DFT results

Calculations on BiAuCaSr (space group F-43m) with MACE-MPA-0 (machine-learned potential) (remark: without LO-TO splitting) yield a maximum zone-center phonon frequency (no LO-TO splitting) of 137 cm^-1. Calculations on Sr2K2NiO2Te2 (space group I4/mmm) with r2SCAN meta-GGA (remark: not the ground state) yield a mass density of 4.687 g/cm3, a nearest-neighbor distance averaged over all atoms of 2.693 Å, a unit cell dimension a of 4.320 Å, a lattice parameter c of 22.76 Å and an avg. NN distance at the Te site (9 neighbors) of 3.368 Å. Calculations on HgRb2Te (space group Fm-3m) with HSE06 hybrid DFT yield a mass density of 5.023 g/cm3, a nearest-neighbor distance averaged over all atoms of 3.770 Å, a unit cell dimension a of 8.707 Å and an avg. NN distance at the Rb site (8 neighbors) of 3.770 Å. With r2SCAN meta-GGA, we obtain for Cd5MgS2Te4 (space group P3m1) a cell volume per atom of 31.5 Å³/atom. With r2SCAN meta-GGA, we obtain for TiIr3 (space group Pm-3m) (on the lattice of TiNi3) a wavenumber of the lowest-lying optical phonon at the Brillouin zone centre (negative if imaginary) of 206.8 cm^-1, an EPC constant λ of 0.273 and an electronic mean free path ℓ at room temperature of 17.64 nm. Calculations on Mn2Sr3O8 (space group R-3m) with r2SCAN+rVV10 yield a net spin moment of 0.31 μB/atom. With BEEF-vdW, we obtain for 1T-SnS2 (-1.6% biaxial strain in the (10-10) plane) a calculated energy gap of 1.50 eV. Experimentally, unstrained SnS2 (P-3m1) has an optical gap of 2.29 eV (300 K, piezoreflectance). With HSE06 hybrid DFT, we obtain for Zn3CdTe4 (space group P-43m) (on the lattice of PbZn3Te4) a wavenumber of the lowest-lying optical phonon at the Brillouin zone centre (negative if imaginary) of 51.97 cm^-1. Calculations on NaSbO2 (space group C2/c) with r2SCAN meta-GGA yield a cell volume per atom of 15.4 Å³/atom. With DFT (PBEsol), we obtain for CuLaBaS3 (space group Cmcm) a wavenumber of the lowest-lying optical phonon at the Brillouin zone centre (negative if imaginary) of 55.16 cm^-1, a mean electronic dielectric constant ε_∞ of 6.828 and a long-wavelength refractive index n_∞ averaged over polarisation directions of 2.613. Calculations on SnCuAu2 (space group R3m) (-1.5% biaxial strain in the (10-10) plane) with DFT (PBEsol) yield a wavenumber of the lowest-lying optical phonon at the Brillouin zone centre (negative if imaginary) of 72.87 cm^-1. With TM, we obtain for PdMoNb (space group P4/nmm) (-1% biaxial strain in the (001) plane) a density of electronic states g(E) within roughly 0.2 eV on either side of the Fermi level of 0.659 states/eV per atom, a strain-induced change in total energy of 3.358 meV/atom and an average in-plane stress (tensile positive) of -3.305 GPa. With DFT (PBEsol), we obtain for AlGa2ZnIr2Ti3 (space group Amm2) a bulk resistivity at room temperature of 79.2 μΩ·cm. With DFT (PBEsol), we obtain for InMgCsBr2Cl4 (space group C2) an ε(0) of 6.4. Calculations on PtAgNaF6 (space group P312) with HSE06 hybrid DFT yield a calculated energy gap of 3.66 eV. With HISS, we obtain for chalcopyrite CdSnP2 (space group I-42d) (+4.5% shear strain between [110] and [001]) a wavenumber of the lowest-lying optical phonon at the Brillouin zone centre (negative if imaginary) of 67.34 cm^-1. Calculations on Pb2SnSTeSe (space group C2) with r2SCAN meta-GGA yield a cell volume per atom of 29.9 Å³/atom. Calculations on Ni2ScP2 (space group P-3m1) with DFT (PBEsol) (remark: without LO-TO splitting) yield a maximum zone-center phonon frequency (no LO-TO splitting) of 376 cm^-1. With DFT (PBEsol), we obtain for GaAlAg2S4 (space group I-4) an ε(0) of 9.2. Calculations on Ruddlesden-Popper TiSr2O4 (+1% biaxial strain in the (110) plane) with rigid-ion Morse (force field) (remark: without LO-TO splitting) yield a maximum zone-center phonon frequency (no LO-TO splitting) of 692 cm^-1. In experiments on unstrained TiSr2O4 (I4/mmm), the highest zone-centre phonon is 578 cm⁻¹ (powder, Raman). Calculations on SnMgGe2O6 (space group R3) with r2SCAN+rVV10 yield a wavenumber of the lowest-lying optical phonon at the Brillouin zone centre (negative if imaginary) of 110.5 cm^-1. Calculations on GaInAs2 (space group R-3m) with PET-MAD-S 1.6 (machine-learned potential) (remark: without LO-TO splitting) yield a maximum zone-center phonon frequency (no LO-TO splitting) of 162 cm^-1. With EAM (force field), we obtain for CsCl-type AlNi (+1% uniaxial strain along [110]) a cell volume per atom of 11.4 Å³/atom. As measured, unstrained AlNi (Pm-3m) has a volume of 11.96 Å³/atom (diffraction). With PET-OMat-S (machine-learned potential), we obtain for MgGeO3 (space group R32) a wavenumber of the lowest-lying optical phonon at the Brillouin zone centre (negative if imaginary) of 197.0 cm^-1, a mean phonon thermal conductivity κ_ph at a temperature of 300 K of 11.79 W/(m·K), a basal-plane (⊥ c) lattice thermal conductivity at room temperature of 10.75 W/(m·K), a c-axis component of the lattice thermal conductivity tensor at room temperature of 13.87 W/(m·K) and a mean phonon thermal conductivity κ_ph at room temperature, excluding phonon-isotope scattering of 12.01 W/(m·K). Calculations on LaMoN3 (space group Ama2) (on the lattice of YMoN3) with PET-OMat-S (machine-learned potential) yield a wavenumber of the lowest-lying optical phonon at the Brillouin zone centre (negative if imaginary) of 45.21 cm^-1. Calculations on NiGa2O4 (space group P-3m1) with rVV10 yield a cell volume per atom of 11.4 Å³/atom. Calculations on KCoS2 (space group R3m) with DFT (PBEsol) yield an enthalpy of formation of -0.74 eV/atom. Calculations on Cd4BeS2Te3 (space group R3m) with PET-MAD-S 1.6 (machine-learned potential) yield an enthalpy of formation of -0.63 eV/atom. With MACE-MPA-0 (machine-learned potential), we obtain for La3C2 (space group P-3m1) an isotropic shear modulus μ (Hill approximation) of 14.29 GPa, a VRH Young's modulus of 38.64 GPa, an elastic stiffness coefficient c11 of 89.75 GPa, an elastic stiffness coefficient c12 of 40.28 GPa, an elastic stiffness coefficient c13 of 17.91 GPa and an elastic stiffness coefficient c33 of 69.08 GPa. With r2SCAN meta-GGA, we obtain for ZnHgSSe (space group R3m) (-0.5% biaxial strain in the (0001) plane) a strain-induced change in total energy of 0.375 meV/atom and an average in-plane stress (tensile positive) of -0.495 GPa. Calculations on MoGe2C3 (space group P3m1) with DFT (PBEsol) yield a wavenumber of the lowest-lying optical phonon at the Brillouin zone centre (negative if imaginary) of 92.94 cm^-1. With SevenNet-l3i5 (machine-learned potential), we obtain for Ga2SrO4 (space group Fd-3m) an enthalpy of formation of -2.01 eV/atom.